Simulation summary

Compound, Symmetry, System, observed, Method, Remark, Result
trigonal tellurium, -, -0.5% uniaxial strain along [1-100], unstrained Te (P3221): volume 33.77 Å³/atom (diffraction), PBE+D3(BJ), -, V/N 32.0 A^3/atom
Fe2AsSb, Amm2, "+3% biaxial strain in the (001) plane, other dimensions held", -, DFT-PBEsol, -, mean NN distance 2.455 angstrom; minimum first-shell distance around As 2.379 angstrom; longest As–X distance (X = first-shell neighbor) 2.509 angstrom
rhombohedral GaBPAs, R3m, -, -, DFT (r2SCAN), -, unit-cell edge length a 3.604 angstrom; cell parameter along the c axis 18.10 angstrom; mass density 4.563 g/cm^3; mean NN distance 2.157 angstrom
monoclinic HfZr2N3, P2/m, -, -, WC, -, formation energy from the elements -2.17 eV atom⁻¹
rhombohedral InGaSe2, R3m, +1.5% uniaxial strain along [1-100], -, r²SCAN+D3(BJ), -, "E_strained − E_unstrained 1.331 meV/atom; uniaxial stress (+ tensile, − compressive) 1.075 GPa"
trigonal MgZnO2, P3m1, P3m1 order with 12% unlike pairs, -, SevenNet-0 (machine-learned potential), -, formation energy from the elements -2.06 eV atom⁻¹
chalcopyrite copper gallium sulfide, -, "+2.4% biaxial strain in the (100) plane, other dimensions held", "unstrained CuGaS2 (chalcopyrite, I-42d): band gap 2.38 eV (298 K)", DFT (r2SCAN), -, calculated band gap 1.01 eV
C40 tungsten disilicide, -, -, WSi2 (I4/mmm): volume 13.48 Å³/atom (diffraction), DFT-PBE, -, V/N 13.6 A^3/atom
indium monosulfide (InS), -, "freestanding sheet, +0.8% uniaxial strain in its plane, at right angles to a shortest lattice vector", -, PET-OMAD-S+D3(BJ) (machine-learned potential), -, E_strained − E_unstrained 0.315 meV/atom; uniaxial stress (tension positive) 0.411 N/m
Co, Fm-3m, -, "Young's modulus 199.7 GPa (β (fcc), 298 K), C11 225 GPa (298 K); Co (P63/mmc): shear modulus 76.5 GPa", LAK, -, D(E) averaged from about 0.2 eV below to about 0.2 eV above EF 0.625 states/eV per atom; average vF 5.373 10⁵ m/s; DOS spin polarization near EF -61.15 %; Voigt–Reuss–Hill shear modulus 94.59 GPa; Hill Young's modulus EH 242.3 GPa; elastic tensor component C11 242.1 GPa
orthorhombic Ti3Nb2VN6, Amm2, -, -, DFT (r2SCAN), -, unit-cell edge length a 5.280 angstrom; cell parameter along the b axis 2.923 angstrom; cell parameter along the c axis 15.17 angstrom; mass density 6.586 g/cm^3; mean NN distance 2.122 angstrom; minimum first-shell distance around V 2.096 angstrom
AuGaSn2O6, R3, -, -, DFT-PBEsol, -, V/N 12.0 A^3/atom
aluminum (Al), -, -1.2% biaxial strain in the (110) plane, -, DFT (r2SCAN), doubtful: it includes the strain energy of another functional's geometry, E_strained − E_unstrained 0.534 meV/atom
molybdenum ditelluride (MoTe2), -, "freestanding sheet, -0.5% biaxial strain in its plane", -, hybrid DFT (HSE06), -, ionization energy 5.20 eV
monoclinic Nb3Mo5N8, Cm, +0.8% uniaxial strain along [100], -, PET-MAD-S 1.6 (machine-learned potential), -, "E_strained − E_unstrained -2.620 meV/atom; uniaxial stress (+ tensile, − compressive) -1.449 GPa"
dwornikite (H2NiSO5), -, +2% uniaxial strain along [001], -, DFT (LDA), -, largest local spin magnetic moment μ_spin 1.599 μB
Sn9Si3O16, C222, -3% biaxial strain in the (001) plane, -, DFT (r2SCAN), -, longest Si–X distance (X = first-shell neighbor) 1.882 angstrom; strain perpendicular to the (001) plane 1.260 %
rhombohedral GeSi6C7, R3m, -, -, vdW-DF-cx, -, calculated band gap 0.00 eV
monoclinic GeSiN2O, P21, +2% uniaxial strain along [010], -, revTPSS, -, calculated band gap 3.78 eV
Cd2MgSe3, I-4m2, -, -, DFT-PBEsol, -, lowest q = 0 optical phonon frequency ν_opt (minus sign if imaginary) 41.37 1/cm
trigonal Ga3AsSb2, P3m1, "+3% biaxial strain in the (0001) plane, other dimensions held", -, DFT (r2SCAN), -, E_strained − E_unstrained 19.73 meV/atom; average in-plane stress (tensile positive) 3.730 GPa
monoclinic SiGe, Cm, -, -, DFT-PBE, -, harmonic mean of the directional hole effective masses 0.133 m₀
indium monoselenide (InSe), -, freestanding sheet, -, DFT (r2SCAN), -, electron affinity χ 4.46 eV
trigonal SrInAl2As, P3m1, -, -, BLYP, -, V/N 28.3 A^3/atom
YIn3N4, Pmmm, -, -, MS2, doubtful, D(E) averaged from about 0.2 eV below to about 0.2 eV above EF 0.008 states/eV per atom
monoclinic W2S3Se, P21/m, -, -, PBE+D3(BJ), -, mass density 8.326 g/cm^3; mean NN distance 2.427 angstrom; unit-cell edge length a 5.509 angstrom; cell parameter along the b axis 3.183 angstrom; cell parameter along the c axis 12.35 angstrom; conventional unit cell angle β 90.45 °
tetragonal Ni2AuSn, P4/mmm, +2.4% biaxial strain in the (001) plane, -, PET-OMat-S (machine-learned potential), -, E_strained − E_unstrained 4.514 meV/atom; average in-plane stress (tensile positive) 1.862 GPa
tetragonal Ba2ZrPbO6, P4/mmm, +1.5% uniaxial strain along [001], -, GLLB-SC, -, electron band mass 0.26 m₀
tetragonal Sr2TiNbO6, P4/mmm, -, -, PET-OMat-S (machine-learned potential), -, V/N 13.0 A^3/atom
cubic aluminum arsenide (AlAs), Fm-3m, on the lattice of AlP, -, DFT-PBEsol, -, mean NN distance 2.517 angstrom; average distance from the As site to its 6 nearest neighbors 2.517 angstrom
Rb2Ca2AsSb, P4mm, "+1.5% biaxial strain in the (001) plane, other dimensions held", -, DFT-PBEsol, -, mean NN distance 3.223 angstrom; minimum first-shell distance around Ca 2.978 angstrom; longest Ca–X distance (X = first-shell neighbor) 3.135 angstrom
layered LiTiO2, -, -0.8% uniaxial strain along [1-100], -, PET-MAD-S 1.6 (machine-learned potential), -, "E_strained − E_unstrained 0.374 meV/atom; uniaxial stress (+ tensile, − compressive) -1.749 GPa"